{"compound": "Al3Fe2Mn", "space_group": "P4/mmm", "method": "PET-OMat-S (machine-learned potential)", "shear modulus (VRH average) [GPa]": 81.33, "isotropic Young's modulus in the Voigt–Reuss–Hill (VRH) scheme [GPa]": 207.7, "elastic modulus C11 [GPa]": 224.1, "elastic modulus C12 [GPa]": 111.7, "elastic modulus C13 [GPa]": 133.9, "elastic modulus C33 [GPa]": 190.3}
{"compound": "CsHO", "space_group": "Cmc21", "method": "DFT-LDA", "remark": "without LO-TO splitting", "ω_max(Γ) [cm-1]": 2887}
{"compound": "ordered Ga0.5Al0.5Sb", "space_group": "P2/m", "method": "TASK", "theoretical minimum vertical band gap [eV]": 0.435}
{"compound": "Cu3Nb4", "space_group": "P6/mmm", "method": "DFT-LDA", "density of states within about 0.2 eV of the Fermi energy [states/eV per atom]": 0.929}
{"compound": "clinocervantite (O2Sb)", "experiment": "volume = 12.66 Å³/atom (diffraction)", "method": "r2SCAN+SOC", "mean atomic volume [Å³ per atom]": 12.9}
{"compound": "AsP2Ta2Zr", "space_group": "Amm2", "method": "r²SCAN", "mean atomic volume [Å³ per atom]": 17.3}
{"compound": "ordered AlSb0.75As0.25", "space_group": "R-3m", "system": "at 6 GPa", "method": "GGA-PBEsol", "frequency of the lowest Γ-point optical mode (negative values denote imaginary frequencies) [cm-1]": 70.33}
{"compound": "WIr2Rh", "space_group": "Cmcm", "method": "HSE", "theoretical bandgap energy [eV]": 0.00}
{"compound": "ordered In0.25Ga0.5Al0.25As", "space_group": "Amm2", "method": "HSE", "ΔE_f [eV/atom]": -0.47}
{"compound": "BeCl4Cu2", "space_group": "I-42m", "system": "at 4 GPa", "method": "HSE", "remark": "doubtful: two programs disagree under PBEsol", "unit-cell parameter c [Å]": 9.734}
{"compound": "CdCu2PbSTe3", "space_group": "Cm", "method": "r2SCAN+rVV10", "mean atomic volume [Å³ per atom]": 28.1}
{"compound": "CaNi4O8", "space_group": "R-3m", "system": "+1.5% biaxial strain in the (0001) plane", "method": "r²SCAN", "magnetic moment [Bohr magnetons per atom]": 0.15}
{"compound": "F5N2P", "space_group": "P1", "system": "at 1.5 GPa", "method": "HSE06+D3(BJ)", "theoretical minimum vertical band gap [eV]": 10.27}
{"compound": "In2Pt", "space_group": "Fm-3m", "method": "HSE", "remark": "without LO-TO splitting", "ω_max(Γ) [cm-1]": 137}
{"compound": "IrMgZn2", "space_group": "I-4m2", "method": "GGA-PBEsol", "remark": "without LO-TO splitting", "ω_max(Γ) [cm-1]": 320}
{"compound": "Al3CoTi2", "space_group": "P4/mmm", "method": "MACE-MPA-0 (machine-learned potential)", "mean atomic volume [Å³ per atom]": 14.6}
{"compound": "Au2BaGa2", "space_group": "I4/mmm", "method": "PET-OMAD-S (machine-learned potential)", "frequency of the lowest Γ-point optical mode (negative values denote imaginary frequencies) [cm-1]": 54.99}
{"compound": "ordered YHf0.75Zr0.25Sb", "space_group": "C2/m", "method": "HSE", "mean atomic volume [Å³ per atom]": 25.0}
{"compound": "BrCl4IRb2Se", "space_group": "I4mm", "system": "+0.75% shear strain between [100] and [001]", "method": "r2SCAN+D3(BJ)-ATM", "mean high-frequency relative permittivity": 3.837, "isotropically averaged refractive index n(λ → ∞)": 1.959}
{"compound": "PbS2Sn", "space_group": "R-3m", "experiment": "PbS2Sn (Pnma): optical gap = 1.05 eV", "method": "SCAN0", "theoretical bandgap energy [eV]": 0.88}
{"compound": "AgF8LaMg2", "space_group": "I4/mmm", "method": "GGA-PBEsol", "frequency of the lowest Γ-point optical mode (negative values denote imaginary frequencies) [cm-1]": -178.7, "mean high-frequency relative permittivity": 2.625, "isotropically averaged refractive index n(λ → ∞)": 1.620, "birefringence n_∥ − n_⊥ relative to the optic axis": 0.014}
{"compound": "AlLuO8Ta2", "space_group": "Imm2", "method": "GGA-PBEsol", "compression modulus [GPa]": 210}
{"compound": "YMn2Zn", "space_group": "R3m", "method": "RPA@PBEsol", "remark": "doubtful: it includes the strain energy of another functional's geometry", "ΔE_f [eV/atom]": 0.02}
{"compound": "Bi3Ga5InP3", "space_group": "P3m1", "method": "MACE-MPA-0 (machine-learned potential)", "mean atomic volume [Å³ per atom]": 27.7}